First-principles data

[SevenNet-0 (machine-learned potential)] monoclinic Pd3Te3Se in Cm (remark: doubtful: it relaxed to a cell whose proportions differ from the given one's by over 8%): volume per atom = 23 A^3/atom
[DFT (PBEsol)] tetragonal Rh4Cu in I4/m: volume per atom = 13 A^3/atom
[MACE-MPA-0 (machine-learned potential)] Mg2ZnCd3SeSTe4 in Cm: volume per atom = 32 A^3/atom
[r2SCAN meta-GGA] CsCl-type KF: volume per atom = 16 A^3/atom; vs observed: KF (Fm-3m): volume 19.11 Å³/atom (diffraction)